| compound | symmetry | case | method | remark | result | lab value |
|---|---|---|---|---|---|---|
| Fe5NiO8 | R-3m | +1.5% biaxial strain in the (10-10) plane | DFT-PBE | not the ground state; doubtful | lattice constant c 14.63 Å | - |
| monoclinic MnBr2 | C2/m, monoclinic | - | rev-vdW-DF2 | - | volume 26.2 Å³/atom | - |
| tetragonal CaSi2 | - | - | DFT-PBEsol | - | density of states within about 0.2 eV of the Fermi level 0.261 states/eV per atom; energy relative to the R-3m structure 2.04 meV/atom | - |
| PbSiCO | P3m1 | - | DFT-PBEsol | doubtful | mean Fermi velocity 2.091 10⁵ m/s | - |
| monoclinic Zr3Si3N8 | C2, monoclinic | at a pressure of 12 GPa | DFT (r2SCAN) | - | lattice constant a 9.089 Å; lattice constant b 7.266 Å; lattice constant c 6.619 Å; density 4.990 g/cm³; mean distance to the nearest neighbour 1.780 Å; shortest distance from N to its first shell of neighbours 1.689 Å | - |
| perovskite CsCdF3 | - | -2.4% biaxial (001) strain at constant perpendicular cell length | DFT-PBEsol | - | mean electron mass 0.39 m_e | - |
| tetragonal BaPbSn2O6 | P4/mmm, tetragonal | - | DFT (r2SCAN) | - | volume 13.9 Å³/atom | - |
| B11 TiAg | - | (001) plane strained biaxially by +0.75% | EAM (force field) | - | volume 17.8 Å³/atom | unstrained TiAg (P4/mmm): volume 17.17 Å³/atom (diffraction) |
| cubic PbTiO3 | - | - | PBE0 | - | theoretical band gap 3.43 eV | - |
| orthorhombic TiNbGe2 | Cmmm, orthorhombic | - | DFT-PBEsol | - | density of states within about 0.2 eV of the Fermi level 0.536 states/eV per atom; mean Fermi velocity 4.188 10⁵ m/s | - |
| rhombohedral Cd2SSe | R-3m, rhombohedral | - | DFT-PBEsol | doubtful | density of states within about 0.2 eV of the Fermi level 0.127 states/eV per atom | - |
| monoclinic Ge5SnN8 | Pm, monoclinic | - | revPBE | - | volume 13.6 Å³/atom | - |
| monoclinic CoGe | - | [010], [100] shear strain component = +3% | DFT-PBEsol | - | theoretical band gap 0.00 eV | unstrained CoGe (P213): band gap 0 eV (metallic, no gap) |
| B2 NiMn | - | - | WC | doubtful | mean Fermi velocity 3.309 10⁵ m/s | - |
| tetragonal SiO2 | I4_1/amd, tetragonal | - | DFT (LDA) | - | theoretical smallest direct gap 7.052 eV | SiO2 (P42/mnm): optical gap 8.75 eV (single crystal, 290 K, optical absorption threshold) |
| tetragonal Ba2ZrTiO6 | P4mm, tetragonal | (001) plane strained biaxially by -1.2% | rigid-ion Morse (force field) | doubtful | volume 13.6 Å³/atom | - |